First-principles data

Nb6Ni16Ge7 (space group Fm-3m, cubic) by PBE → net magnetic moment 0.00 μB/atom
Heusler Co2MnGa by MS2 → net magnetic moment 1.01 μB/atom; vs lab value: saturation moment per atom = 1.01 μB (L21, spontaneous magnetisation at 4.2 or 5 K)
FePt3 (space group P4/mmm, tetragonal), at 4.5 GPa by RPBE → net magnetic moment 0.00 μB/atom; vs lab value: Fe0.25Pt0.75 (alloy, Fm-3m) at ambient pressure: saturation moment per atom = 0.94 μB (4.2 K, magnetization)
NbV3O8 (space group Cmmm, orthorhombic) by PBEsol → net magnetic moment 0.33 μB/atom
MgCd2Mn3Te6 (space group P4/mmm, tetragonal), at 1 GPa by PBEsol → net magnetic moment 1.15 μB/atom
VNiSi (space group F-43m, cubic) by vdW-DF2 → net magnetic moment 0.33 μB/atom
beta-cobalt, -0.5% [110] uniaxial strain by PW91 → net magnetic moment 1.61 μB/atom; vs lab value: unstrained Co (close-packed cubic, Fm-3m): saturation moment per atom = 1.7 μB
Ba2TiVO6 (space group P4/mmm, tetragonal) by rSCAN → net magnetic moment 0.10 μB/atom
Fe5Co2PtNi2 (space group P4mm) by LDA → net magnetic moment 1.88 μB/atom
Fe9PtNi2 (space group P4/mmm), at 5 GPa by WC → net magnetic moment 1.92 μB/atom
RuNbO4 (space group Cmmm, orthorhombic) by WC → net magnetic moment 0.03 μB/atom
Ba2CoNiTe4 (space group P4mm, tetragonal) by PBE → net magnetic moment 0.06 μB/atom
PdFe2 (space group P-3m1, trigonal) by r²SCAN → net magnetic moment 2.11 μB/atom
manganese(II) chloride (MnCl2) (space group C2/m, monoclinic), +4.5% [010]/[100] shear strain by r²SCAN → net magnetic moment 0.00 μB/atom
CrPS4 (space group C2/m) by optB88-vdW → net magnetic moment 0.50 μB/atom
CoNiAl (space group Cm, monoclinic), (001) plane strained biaxially by -1% by LDA → net magnetic moment 0.09 μB/atom
ordered ReS1.5Te0.5 (space group P3m1, trigonal), at the lattice parameters of W2S3Te by PBE+D3(BJ) → net magnetic moment 0.08 μB/atom
Fe2CoPd (space group P-6m2, hexagonal) by rSCAN → net magnetic moment 2.01 μB/atom
Mn5FeSn2 (space group Amm2, orthorhombic) by PBE → net magnetic moment 1.29 μB/atom
FeNbS2Se2 (space group P-6m2, hexagonal) by LDA (VWN) → net magnetic moment 0.26 μB/atom
MnZnTe2 (space group P-3m1, trigonal) by PBEsol (remark: not the ground state) → net magnetic moment 1.11 μB/atom
GeReS2Se2 (space group P3m1), on the lattice of PdReS2Se2 by RPBE → net magnetic moment 0.13 μB/atom
LiNi2F6 (space group P42nm, tetragonal) by r²SCAN → net magnetic moment 0.56 μB/atom
CrW2CN2 (space group Imm2, orthorhombic) by r²SCAN (remark: not the ground state) → net magnetic moment 0.45 μB/atom
NbWTiVO8 (space group Cm, monoclinic) by PBE → net magnetic moment 0.14 μB/atom
Hf3Zr6V4Co (space group P63/mmc) by PBE → net magnetic moment 0.00 μB/atom
TiVO4 (space group Pc), +2.25% biaxial strain in the (001) plane by LDA → net magnetic moment 0.17 μB/atom
chromium nitride (CrN) (space group P-6m2, hexagonal), at the lattice parameters of WN by LDA → net magnetic moment 0.07 μB/atom
BiTi2SbO6 (space group Cm, monoclinic) by SCAN → net magnetic moment 0.18 μB/atom
Ta4OsFe2Ir (space group R-3m), -3.6% uniaxial strain along [0001] by PW91 → net magnetic moment 0.45 μB/atom
Na2Mn2AsSb (space group P4mm, tetragonal), (001) plane strained biaxially by -1.5% by PBEsol → net magnetic moment 0.00 μB/atom
RuCo3Si4 (space group R3, rhombohedral) by PBE → net magnetic moment 0.12 μB/atom